Calculated properties

## ordered Ga₀.₅Al₀.₅As (space group Cm), (010) surface plane, 8.0 Å thick layer
LDA results
electron affinity: 3.9 eV

## rutile TiO2 (space group P42/mnm), (110) surface, 13.0 Å film
r2SCAN results
electron affinity: 5.2 eV
observed: TiO2 (rutile, P42/mnm): electron affinity 3.9 eV (approximate)

## wurtzite GaN (space group P63mc), (10-10) surface, 13.8 Å film
LDA results
electron affinity: 4.4 eV
observed: electron affinity 4.06 eV ((10-10) face, scanning tunnelling spectroscopy in vacuum)

## CaAsTe₃ (space group R3̄), nanosheet, 3 layers thick
LDA results
electron affinity: 5.2 eV

## CsCl-type TlI (space group Pm3̄m), (110) surface plane, 8.9 Å thick layer
HSE06@PBE results
electron affinity: 3.6 eV
observed: TlI (Cmcm): electron affinity 3 eV

## B2NP (space group R3m), (11-20) surface, 5.8 Å film
PBEsol results
electron affinity: 4.3 eV

## zinc-blende GaSb (space group F-43m), (110) surface, 10.8 Å film
PBE results
electron affinity: 3.8 eV
observed: electron affinity 4.06 eV (single crystal, (110) face, photoelectric threshold minus gap)

## cotunnite-type SrH₂, (001) surface plane, 7.2 Å thick layer
optB88-vdW results
electron affinity: 1.6 eV

## cristobalite-like GeSe₂ (space group I4̄2d), (110) surface plane, 8.2 Å thick layer
optB86b-vdW results
electron affinity: 4.7 eV

## Sb₃AsN₄, nanosheet
HSE06 results
remark: doubtful
electron affinity: 2.8 eV

## α-AlLiO₂ (space group R3̄m), (112̄0) surface plane, 12.7 Å thick layer
PW91 results
electron affinity: 2.3 eV

## ScAuO₂ (space group P6₃/mmc), (101̄0) surface plane, 5.6 Å thick layer
WC results
electron affinity: 3.0 eV

## AlZnScO₄ (space group R3m), (112̄0) surface plane, 8.0 Å thick layer
PBEsol results
electron affinity: 2.8 eV

## AlAs, (110) thin film, ~14 Å thick, outermost As replaced by P
PBE results
electron affinity: 4.5 eV

## α-quartz GeO₂ (space group P3₂21), (0001) surface plane, 5.7 Å thick layer
TPSS results
electron affinity: 5.7 eV

## cubic AlP, (110) surface plane, 5.8 Å thick layer
PBE results
electron affinity: 5.1 eV

## ZnSn₂O₃ (space group P2₁/m), nanosheet, 1L
PBE+D3 results
electron affinity: 2.7 eV

## GeSiN2O (space group P21), (001) surface, 4.8 Å film
PBEsol results
electron affinity: 4.1 eV

## ordered Sc₀.₆In₀.₄N (space group Immm), (010) surface plane, 9.1 Å thick layer
PBEsol results
electron affinity: 3.2 eV

## delta-GaSe, nanosheet, 3 layers thick
r²SCAN+D3(BJ) results
electron affinity: 3.7 eV
observed: GaSe (phase not stated): electron affinity 3.35 eV

## monoclinic Li₂CO₃, (001) surface plane, 8.7 Å thick layer
PBE results
electron affinity: 1.0 eV

## ordered Ge₀.₅Si₀.₅O₂ (space group P2₁), (100) surface plane, 13.2 Å thick layer
optB86b-vdW results
electron affinity: 6.0 eV

## AlIn₂P₂As (space group P3m1), (112̄0) surface plane, 6.2 Å thick layer
PBE results
electron affinity: 4.6 eV

## Al₂GaAs₃ (space group I4̄m2), (100) surface plane, 6.0 Å thick layer
PBE+D3(BJ) results
electron affinity: 4.9 eV